formula; symmetry; system; experiment; theory; remark; result
(100) ZnRh2Nb surface; I4/mmm; slab thickness = 4.0 Å; -; HISS; -; electronic density of states near the Fermi level (within about 0.2 eV) 0.598 states/eV per atom
Pt5Se8Te2; P-3m1; neutral Pt interstitial, 45-atom host supercell; -; TM; -; electronic density of states near the Fermi level (within about 0.4 eV) 0.321 states/eV per atom
InCuRhZr; -; slab model of the (110) surface, ca. 9 Å thick, outermost copper exchanged for silver; -; r2SCAN; -; workfunction 4.11 eV
Al3GaInSb5; Imm2; -; -; PET-OMat-S (machine-learned potential); -; "G_Hill 25.16 GPa; VRH-averaged elastic modulus E 63.50 GPa; Poisson's ratio (Voigt–Reuss–Hill average) 0.262; Vickers hardness H_V from an empirical formula 3.799 GPa; longitudinal sound speed in the polycrystalline material 4.106 km/s; transverse wave speed c_T in a polycrystalline solid 2.331 km/s"
TiRhCo4; F-43m; Zr substituting for Ti, 1 in 4; -; r2SCAN; doubtful; "cell parameter a 6.667 Å; average nearest-neighbor distance at the 16-coordinate dopant site 2.830 Å; volume change per atom 1.591 %"
V8Cr3W; C2/m; -; -; PBEsol; -; average volume per atom 12.7 Å^3/atom
Ga2In2Se3Te; Pm; isolated sheet, layer count 3; -; r2SCAN+D3(BJ); doubtful; ionization potential 5.85 eV
Zn2Mg2CsAs3; P-4m2; neutral Ar interstitial defect, 32-site supercell, all Δμ = 0 relative to the elemental phases; -; GAM; doubtful: it includes the strain energy of another functional's geometry; energy of formation 2.90 eV
Na6OTe2; P-3m1; -; -; HSE06; -; calculated energy band gap 2.23 eV
Sn3Au5In6Ag; P1; -; -; MS-PBEl; -; electronic density of states near the Fermi level (within about 0.4 eV) 0.342 states/eV per atom
Al4Pt3Pd3Ca2; Cmmm; -; -; r2SCAN; -; average distance between Pd and its 8 nearest neighbours 2.667 Å
Zr6InBi; Pm-3; -; -; PBEsol; -; calculated energy band gap 0.00 eV
LaRuFeP2; I-4m2; (100) surface, 3.9 Å film; -; HSE06; -; "spin polarization near the Fermi level -11.73 %; maximum site-projected spin moment 2.536 Bohr magnetons"
KAgF3 (potassium trifluoroargentate(II)); Pnma; -; a = 6.27, b = 8.3, c = 6.186 Å (powder, X-ray diffraction, on the paper's own axes); r2SCAN; -; "cell parameter a 6.158 Å; b 8.536 Å; length of lattice vector c 6.028 Å; mass per unit volume 4.275 g/cc; avg. NN distance r_NN 2.246 Å; shortest interatomic distance 2.114 Å"
(110) NiIrSi surface; F-43m; slab thickness = 7.7 Å; -; r2SCAN; -; electronic density of states near the Fermi level (within about 0.2 eV) 0.591 states/eV per atom
Al2CuNiRu2; P4mm; neutral Ru-site vacancy (next to 8 Al, 1 Ni and 5 Ru), 24-site supercell, all Δμ = 0 relative to the elemental phases; -; LDA; doubtful: it includes the strain energy of another functional's geometry; energy of formation 1.32 eV
In9Y2La; P4/mmm; substitutional Sc on the Y site, 1 of 4 replaced; -; HSE06; -; ΔE_sub 0.63 eV
RbFeSe2; C2/c; As substituting for Se, 1 in 16; -; LDA; doubtful; calculated largest E_g near the Fermi energy 0.207 eV
InAuLaSr; F-43m; substitutional Ca on the La site, 1 of 8 replaced; -; WC; -; electronic density of states near the Fermi level (within about 0.4 eV) 0.679 states/eV per atom
NbPt12Al3; P4/mmm; neutral Pt vacancy (site 4 of 5), 32-atom cell; -; r2SCAN+SOC; -; electronic density of states near the Fermi level (within about 0.4 eV) 0.434 states/eV per atom
MgIr2Zn6; R-3m; -; -; PET-OMat-S (machine-learned potential); -; formation energy from the elements -0.19 eV/atom
Pd2PtGe4; R-3m; -; -; PBEsol; -; bulk modulus K 132 GPa
Ni12Zr2Si7; P-3; substitutional Zn on the Si site (6-fold site), 1 of 14 replaced; -; r2SCAN; -; ΔE_sub 0.73 eV
Ti2Hf2GeSi7; C2; -; -; r2SCAN; -; electronic density of states near the Fermi level (within about 0.4 eV) 0.326 states/eV per atom
CdSe (cadmium selenide); P42/mnm; (001) slab, slab thickness = 4.3 Å; -; HSEsol; doubtful: it includes the strain energy of another functional's geometry; surface energy per unit area 0.34 J m⁻²
CaRhBi2; P4/nmm; Pb substituting for Bi (8-fold site), 1 in 16; -; TM; -; electronic density of states near the Fermi level (within about 0.4 eV) 0.596 states/eV per atom
Ca5Sr4Ba4; P-1; neutral Ca-on-Ba antisite, 26-atom host supercell; -; r2SCAN; -; "mean outward displacement of first-shell atoms from the defect site -0.081 Å; maximum change in position of a host atom 0.123 Å"
(010) Zn3CdS4 surface; Cm; slab thickness = 5.8 Å; -; GAM; doubtful: it includes the strain energy of another functional's geometry; surface energy per unit area 0.37 J m⁻²
ScPd5Ag2; I4/mmm; -; -; PBEsol; -; softest optical mode frequency at q = 0 (negative if unstable) 101.5 1/cm
Hg2Ca; P6/mmm; -; -; LDA; -; "electronic density of states near the Fermi level (within about 0.2 eV) 0.491 states/eV per atom; mean magnitude of the group velocity on the Fermi surface 5.896 10⁵ m/s"
beta-RbCO2; -; neutral He interstitial defect, 32-site supercell, all Δμ = 0 relative to the elemental phases; -; r2SCAN; -; energy of formation 0.47 eV
Rh7Mg4As6; Im-3m; -; -; PBEsol+SOC; -; electronic density of states near the Fermi level (within about 0.4 eV) 0.351 states/eV per atom